Computed values

Formula, Symmetry, System, Functional, Remark, Result, experimental value
CuBS2, I-42d, "Mn substituting for B, 1 in 8", HSE06, -, calculated maximum gap around the Fermi energy 2.291 eV; calculated E_gap (HOMO-LUMO) 0.000 eV; net magnetic moment of the simulation cell (spin only) 4 Bohr magnetons; maximum site-projected spin moment 4.120 Bohr magnetons, "undoped CuBS2 (I-42d): band gap 3.61 eV (powder, UV-Vis diffuse reflectance)"
(010)-oriented monoclinic Y₂CrMoCSi₂ surface, Cm, t_film = 7.4 Å, r2SCAN+rVV10, -, work function φ 3.90 eV, -
(101̄0)-oriented trigonal IST surface, P3̄m1, t_film = 14.9 Å, PBEsol, -, E_surf 0.50 J/m², -
CaC2N2S2, C2/c, -, r2SCAN, -, average volume per atom 17.3 Å³ per atom, volume 17.37 Å³/atom (diffraction)
La3NbO7, Cmcm, -, HSE06, -, unit-cell parameter a 11.13 Å; lattice constant b 7.575 Å; c-axis lattice parameter 7.769 Å, "a = 11.176, b = 7.639, c = 7.761 Å (polycrystal, X-ray diffraction, on the paper's own axes)"
rhombohedral Mn₄CrSe₈, R3̄m, "cadmium at the manganese position (Cd_Mn) (site 1 of 2), 1-in-8 replacement", HSE06, -, net magnetic moment of the simulation cell (spin only) 31 Bohr magnetons; maximum site-projected spin moment 4.489 Bohr magnetons, -
LaPtI, P-3m1, -, rVV10, -, calculated minimum vertical band gap 1.248 eV, -
rhombohedral SrCaNF, R3m, -, PET-MAD-S 1.6 (machine-learned potential), -, lowest zone-centre optic mode frequency (negative when imaginary) 127.4 1/cm, -
tetragonal Ta₄FePt, P4/mcc, -, HSE06, doubtful: it includes the strain energy of another functional's geometry, ΔHf -0.14 eV atom⁻¹, -
(110)-oriented monoclinic FeAsTe surface, P2₁/c, t_film = 8.2 Å, EV93, -, maximum site-projected spin moment 2.722 Bohr magnetons, -
monoclinic Mg₂AlNb₆C₃, Cm, -, PET-OMAD-S (machine-learned potential), -, average volume per atom 15.1 Å³ per atom, -
hexagonal W₃Se₂Te₄, P6̄m2, "neutral tungsten monovacancy (V_W) (next to 6 Se), 36-atom supercell", r2SCAN+rVV10, -, mean outward relaxation of the nearest neighbours around the defect 0.053 Å; maximum atomic displacement in the host lattice 0.101 Å, -